Compound & Space group & System & Theory & Remark & Result & experimental value \\
\hline
tetragonal Au$_5$MgAs & P4/mmm & Zn atom occupying an Au lattice site (Zn$_\text{Au}$) (10-fold site), 1 in every 20 substituted & HISS & - & near-Fermi-level density of states (DOS, window half-width ≈ 0.4 eV) 0.301 states/eV per atom & - \\
ScTiN & Pnma & - & DFT-r2SCAN & - & unit-cell edge length a 5.338 angstrom; b-axis length 3.157 angstrom; c lattice constant 10.16 angstrom; crystal density 4.145 g/cm^3; nearest-neighbor distance averaged over all atoms 2.097 angstrom; shortest interatomic distance d$_{min}$ 2.049 angstrom & - \\
Hg10SSeTe8 & P1, No. 1 & - & PBE0 & doubtful: the k-mesh, or the interpolation on it, may be too coarse & calculated largest E$_g$ near the Fermi energy 0.518 eV; calculated energy separation between the highest filled and lowest empty states 0.518 eV & - \\
orthorhombic HgTl$_2$Se$_2$ (010) & Pbam & film 17.1 angstroms in thickness & rev-vdW-DF2 & - & conduction band minimum below the vacuum level 4.39 eV & - \\
orthorhombic Bi$_3$Ni (010) & Pnma & film 4.1 angstroms in thickness & DFT-PBEsol & - & calculated E$_{gap}$ 0.00 eV & bulk Bi3Ni (Pnma): band gap = 0 eV (a metal, no gap) \\
baddeleyite-type titanium(IV) oxide & - & Pd atom occupying a Ti lattice site (Pd$_\text{Ti}$), 1 in every 8 substituted & DFT-r2SCAN & - & unit-cell edge length a 4.846 angstrom; b-axis length 4.815 angstrom; c lattice constant 5.125 angstrom; avg. dopant–NN distance (7 neighbors) 2.103 angstrom; per-atom volume change ΔV/V$_0$ 1.936 % & - \\
orthorhombic AgRbO$_2$ (100) & Cmcm & film 7.0 angstroms in thickness & DFT (LDA) & - & ionization energy 4.21 eV & - \\
NaGa5S9 & P1 & close pair & DFT-HSE06 & - & calculated largest E$_g$ near the Fermi energy 2.012 eV; calculated energy separation between the highest filled and lowest empty states 2.012 eV & - \\
cubic MoNb$_3$ & Fm-3m & neutral vacant Mo site (Va$_\text{Mo}$), periodic cell with 32 atoms & DFT-HSE06 & - & near-Fermi-level density of states (DOS, window half-width ≈ 0.4 eV) 0.950 states/eV per atom & - \\
Y5SiSe5 & P-1 & neutral Y vacancy (site 3 of 3), 33-atom cell, from the pure elements & DFT-r2SCAN & - & defect formation enthalpy ΔH$_f$ 4.09 eV & - \\
orthorhombic NbW$_2$TiO$_8$ (010) & Imm2 & film 6.9 angstroms in thickness & PBEsol+DMFT & - & highest long-lived on-site d-electron moment in the paramagnetic (PM) phase 0.179 μ_B; largest unscreened (instantaneous) d-shell local moment 1.445 μ_B; quasiparticle mass enhancement 1.056 & - \\
trigonal mercury monoxide & P3$_2$21 & Ir atom occupying a Hg lattice site (Ir$_\text{Hg}$), 1 in every 12 substituted & DFT-r2SCAN & doubtful: it includes the strain energy of another functional's geometry & energy of substitution 1.94 eV & - \\
H2MnAsO5 & C2/c & neutral As-on-Mn antisite, 36-atom cell, from the pure elements & DFT-PBEsol & not the ground state & defect formation enthalpy ΔH$_f$ 2.36 eV & - \\
trigonal Ga$_2$TaTi$_3$C$_2$ & P3m1 & - & DFT-HSE06 & - & near-Fermi-level density of states (DOS, window half-width ≈ 0.2 eV) 0.256 states/eV per atom & - \\
Sr3P2 & P-3m1 & (10-10) surface, 13.2 Å film & WC & doubtful: it includes the strain energy of another functional's geometry & specific surface energy 1.08 J m-2 & - \\
trigonal SnSrP$_2$O$_8$ & P-3 & neutral vacant O site (Va$_\text{O}$) (2-fold site), periodic cell with 36 atoms & r²SCANh & - & calculated largest E$_g$ near the Fermi energy 5.285 eV; calculated energy separation between the highest filled and lowest empty states 5.285 eV & undoped SnSrP2O8 (phase not stated): optical gap = 3.76 eV (UV absorption edge, UV-Vis absorption) \\
tetragonal Au$_2$YBa & P4/mmm & - & optB88-vdW & - & near-Fermi-level density of states (DOS, window half-width ≈ 0.4 eV) 0.739 states/eV per atom & - \\
La2ScTe2S2 & I4/mmm & neutral N interstitial, 35-atom cell, from the pure elements & PET-MAD-S 1.6 (machine-learned potential) & - & defect formation enthalpy ΔH$_f$ -1.74 eV & - \\
rhombohedral WNb$_2$TaS$_8$ & R3m & neutral Ta-on-Nb antisite (Ta$_\text{Nb}$) (site 2 of 2), periodic cell with 36 atoms & vdW-DF-cx & - & near-Fermi-level density of states (DOS, window half-width ≈ 0.4 eV) 0.523 states/eV per atom & - \\
orthorhombic Zn$_3$La$_2$Ge & Pmm2 & Cd atom occupying a Zn lattice site (Cd$_\text{Zn}$) (next to 2 Ge and 1 Zn), 1 in every 12 substituted & r²SCAN+D3(BJ)-ATM+SOC & doubtful: it includes the strain energy of another functional's geometry & energy of substitution 0.31 eV & - \\
monoclinic ZrSc$_5$P$_6$ & C2/m & neutral Sc-on-P antisite (Sc$_\text{P}$) (site 2 of 2), pure-element reservoirs, 36-atom supercell & DFT-r2SCAN & - & defect formation enthalpy ΔH$_f$ 5.84 eV & - \\
tetragonal AuPt$_6$Cr & P4/mmm & Ga atom occupying a Pt lattice site (Ga$_\text{Pt}$) (next to 4 Au and 8 Pt), 1 in every 24 substituted & DFT-r2SCAN & - & energy of substitution -1.10 eV & - \\
Rb2NiAs2 & C2/c & Co substituting for Ni, 1 in 6 & DFT-PBEsol & - & net spin magnetic moment per cell 1 μ_B; maximum local spin moment 0.836 μ_B & - \\
BaCo2N2 & I4/mcm & B substituting for N, 1 in 12 & WC & doubtful: it includes the strain energy of another functional's geometry & energy of substitution 2.03 eV & - \\